DFT results

crystal  space group  system  theory  remark  top zone-centre optical mode [cm⁻¹]  experiment
Al2 Co1 Rh1  #225  -  PBEsol  without LO-TO splitting  351  -
CaTiB4  P6/mmm  -  SevenNet-0 (machine-learned potential)  without LO-TO splitting  813  -
Ba1 Cu2 Mg2  #139  +1.5% strain along [001], no Poisson relaxation  r2SCAN  without LO-TO splitting  242  -
Al2 Ga1 Zr1  #139  P = 15 GPa  rVV10  without LO-TO splitting  351  -
strontium monotelluride  #194  P = 4.5 GPa  HSE06  without LO-TO splitting  182  -
HfGeO4  Pmn21  -  MACE-MPA-0 (machine-learned potential)  without LO-TO splitting  801  -
Al1 Nb1 O6 Pb2  #225  -  SevenNet-0 (machine-learned potential)  without LO-TO splitting  779  -
CoAl  Pmmn  -  EAM (force field)  doubtful: it relaxed to a cell whose proportions differ from the given one's by over 8%; without LO-TO splitting  304  -
B1 Be2 F2 K1 O3  #155  -  PBEsol  without LO-TO splitting  1301  -
3R-copper indium oxide  -  [11-20], [1-100] shear strain component = +1.2%  HISS  without LO-TO splitting  705  unstrained CuInO2 (3-layer polytype, R-3m): highest zone-centre phonon 678 cm⁻¹ (powder, Raman)
Ge1 Pt1 S2 Se1  #12  -  rVV10  without LO-TO splitting  380  -
zirconium(IV) molybdate  #164  -  rVV10  without LO-TO splitting  971  -
Fe1 Nb1 V1  #74  -  PBEsol  without LO-TO splitting  384  -
palladium diselenide  #14  -  WC  doubtful: the cell's symmetry or starting geometry may have kept it from a lower structure; without LO-TO splitting  236  PdSe2 (orthorhombic puckered pentagonal layered, Pbca): highest zone-centre phonon 271.5 cm⁻¹ (300 K, Raman)
Si2CN4  Aea2  -1.2% uniaxial strain along [100]  HSE06  without LO-TO splitting  2357  -
Cu1 Hf1 Se3 Tl1  #63  -  r2SCAN  without LO-TO splitting  213  -
Al1 As1 B3 P3  #6  -  SevenNet-l3i5 (machine-learned potential)  without LO-TO splitting  810  -
I3 Rb1 V1  #194  lattice fixed to that of CsVI3  MACE-MPA-0 (machine-learned potential)  without LO-TO splitting  215  -
Cd2 Hg1 Te6 Zn3  #156  -  r2SCAN  without LO-TO splitting  189  -
F8 Mg1 Y2  #12  -  r2SCAN  without LO-TO splitting  606  -
ZrNbWPd  Immm  -1% uniaxial strain along [010]  PBEsol  without LO-TO splitting  253  -
Al1 P1 S3 Se1  #1  -  PET-OMat-S+D3(BJ) (machine-learned potential)  without LO-TO splitting  527  -
At2 Zn1  #137  -  HSE06+D3  without LO-TO splitting  197  -
hexagonal dicobalt germanide  #194  -  r2SCAN  without LO-TO splitting  322  -